{"compound": "LiSmO2", "space_group": "Pnma, no. 62", "method": "GGA-PBE", "V/N [Å^3/atom]": 13.6}
{"compound": "NaLi(BF4)2", "space_group": "Amm2, no. 38", "method": "r2SCAN0", "V/N [Å^3/atom]": 10.8}
{"compound": "HoScO2Cl2", "space_group": "Pmmn, no. 59", "method": "r2SCAN+rVV10", "V/N [Å^3/atom]": 18.0}
{"compound": "CrMnGaC", "space_group": "P63mc, no. 186", "method": "GGA-PBE", "V/N [Å^3/atom]": 11.2}
{"compound": "HfFeCo2", "space_group": "Fm-3m, no. 225", "method": "r²SCAN", "V/N [Å^3/atom]": 13.7}
{"compound": "CaRh3Ge2", "space_group": "Imma, no. 74", "method": "r²SCAN", "V/N [Å^3/atom]": 16.9}
{"compound": "Rb3ReO2N2", "space_group": "Pmn21, no. 31", "method": "GGA-PBE", "V/N [Å^3/atom]": 24.9}
{"compound": "GeO2", "space_group": "F222, no. 22", "method": "GGA-PBE", "V/N [Å^3/atom]": 26.0, "expt.": "GeO2 (P42/mnm): volume = 9.26 Å³/atom (diffraction)"}
{"compound": "Heusler MgNi2In", "method": "GGA-PBEsol", "V/N [Å^3/atom]": 14.2}
{"compound": "Lu2PbC", "space_group": "P63/mmc, no. 194", "method": "r²SCAN", "V/N [Å^3/atom]": 21.0}
{"compound": "Hf2Ta2O9", "space_group": "P1", "method": "HSE", "V/N [Å^3/atom]": 10.3}
{"compound": "rhombohedral GeTe", "method": "GGA-PBEsol", "V/N [Å^3/atom]": 26.2, "expt.": "GeTe (Fm-3m): volume = 27.27 Å³/atom (diffraction)"}
{"compound": "Y4Hf3O12", "space_group": "P-1, no. 2", "method": "GGA-PBE", "V/N [Å^3/atom]": 13.4}
{"compound": "BaMgSi", "space_group": "P4/nmm, no. 129", "method": "GGA-PBE", "V/N [Å^3/atom]": 28.4, "expt.": "volume = 27.88 Å³/atom (diffraction)"}
{"compound": "ScBC", "space_group": "P63/mmc, no. 194", "method": "r2SCAN+rVV10", "V/N [Å^3/atom]": 8.9}
{"compound": "MgFeGaTe4", "space_group": "Pm, no. 6", "method": "r²SCAN", "V/N [Å^3/atom]": 32.7}